First-principles data

optB88-vdW predicts that BaSrRu2O6 in Imm2 has a density of electronic states g(E) within roughly 0.2 eV on either side of the Fermi level of 0.589 states/eV per atom, an electron spin polarization in an energy window around EF of -4.23 % and a max. atomic spin moment ms of 0.993 Bohr magnetons. rVV10 predicts that AlPt2Mn in No. 65 (ε_biax = +3% in the (010) plane) (remark: not the ground state) has a density of electronic states g(E) within roughly 0.2 eV on either side of the Fermi level of 0.558 states/eV per atom, a mean magnitude of the group velocity on the Fermi surface of 4.271 10⁵ m/s, an electron spin polarization in an energy window around EF of -7.76 %, a max. atomic spin moment ms of 3.842 Bohr magnetons, an E_MCA (positive: easy axis, negative: easy plane) of -0.461 meV atom⁻¹ and a magnetocrystalline anisotropy energy density (positive for an easy axis) of -4.816 MJ/m³. r2SCAN meta-GGA predicts that InCr2TaB4 in No. 47 has a volumetric mass density of 9.023 g/cm³, a nearest-neighbor distance averaged over all atoms of 2.026 Å, a lattice parameter a of 3.012 Å, a cell parameter along the b axis of 3.079 Å, a lattice parameter c of 8.791 Å and a Ta-site bond length averaged over the 12 nearest neighbours of 2.380 Å. GGA-PBEsol gives Co3Nb in No. 139 (pressurized to 4.5 GPa) a ΔV/V0 of -1.829 %. rev-vdW-DF2 gives NaSnBr3 in P1 an effective mass of electrons of 0.54 m_e. LAK predicts that BiNbO4 in C2/c (remark: doubtful: this method may have relaxed the cell to another structure than the given one) has an atomic volume of 13.9 Å³/atom. When BiNbO4 (P-1) is measured, the volume is 13.55 Å³/atom (diffraction). DFT-LDA predicts that rock-salt yttrium monotelluride (remark: without LO-TO splitting) has a highest Γ-point phonon frequency of 183 cm^-1. PET-MAD-S 1.6 (machine-learned potential) gives Al3Mo2 in No. 139 (ε_biax = -1.2% in the (001) plane) an energy relative to the unstrained structure of 3.713 meV atom⁻¹ and an average in-plane stress (tensile positive) of -3.225 GPa. r2SCAN meta-GGA gives Ni4Ti2ZrHfSi4 in No. 8 (uniaxial strain ε = +1.6% along [100]) a lattice parameter a of 7.159 Å, a cell parameter along the b axis of 7.055 Å, a lattice parameter c of 7.124 Å, a volumetric mass density of 6.790 g/cm³, a nearest-neighbor distance averaged over all atoms of 2.419 Å and a minimum first-shell coordination distance d_min of Zr of 2.628 Å. r2SCAN meta-GGA predicts that InCo2Y2 in No. 71 has a volumetric mass density of 6.628 g/cm³, a nearest-neighbor distance averaged over all atoms of 2.616 Å, a lattice parameter a of 4.268 Å, a cell parameter along the b axis of 5.712 Å, a lattice parameter c of 8.437 Å and a mean distance between the Co site and its first-shell neighbors of 2.200 Å. GGA-PBEsol predicts that Sr2ZrPt3Sb4 in P-4m2 has an atomic volume of 23.8 Å³/atom. DFT-LDA predicts that GdRbS2 in No. 194 has a net spin moment of 1.75 Bohr magnetons per atom. TPSS gives Mo4Te7Se in No. 8 (remark: doubtful) an effective mass of electrons of 0.62 m_e. r2SCANh gives VHfF6 in No. 139 a max. atomic spin moment ms of 2.708 Bohr magnetons. GGA-PBEsol gives Co2MnCrZr2 in No. 63 (remark: doubtful) a bulk elastic modulus of 181 GPa. MACE-MPA-0 (machine-learned potential) gives NbSc2KO6 in No. 146 an elastic stiffness constant C44 of 41.64 GPa, a VRH Poisson's ratio of 0.291, a longitudinal wave speed cL in a polycrystal of 6.745 km/s, a S-wave velocity of the polycrystalline material of 3.663 km/s and a θD from elastic constants of 514.1 K. r2SCAN+D3(BJ) gives Hf2Zr3Se4Te6 in Cm a density of electronic states g(E) within roughly 0.4 eV on either side of the Fermi level of 0.205 states/eV per atom. PET-OMat-S (machine-learned potential) predicts that GaRhGd in No. 63 has a modulus of rigidity (Hill average) of 43.74 GPa, an E_VRH of 113.1 GPa, a total-energy difference E − E_P-62m of 51.61 meV atom⁻¹, a VRH Poisson's ratio of 0.293, a longitudinal wave speed cL in a polycrystal of 4.025 km/s and a S-wave velocity of the polycrystalline material of 2.179 km/s. GGA-PBEsol gives AlPtCoMn in No. 216 a bulk elastic modulus of 203 GPa. r2SCAN+rVV10 predicts that MoNbTi2Se8 in No. 8 (ε_biax = +1.5% in the (100) plane) has a net spin moment of 0.22 Bohr magnetons per atom. rev-vdW-DF2 gives LaBr3 (lanthanum tribromide) in No. 63 a computed smallest valence-to-conduction band gap at the same k-point of 2.931 eV. In the lab, LaBr3 (P63/m) shows a band gap of 5.9 eV. r2SCAN+D3(BJ) predicts that AsCl3 (butter of arsenic) in No. 148 (remark: without LO-TO splitting) has a highest Γ-point phonon frequency of 394 cm^-1. optB88-vdW gives LaRu2Zn2C in P4/mmm a computed band gap Eg of 0.00 eV. r2SCAN meta-GGA predicts that RhSrO3 in No. 194 has a density of electronic states g(E) within roughly 0.2 eV on either side of the Fermi level of 0.461 states/eV per atom.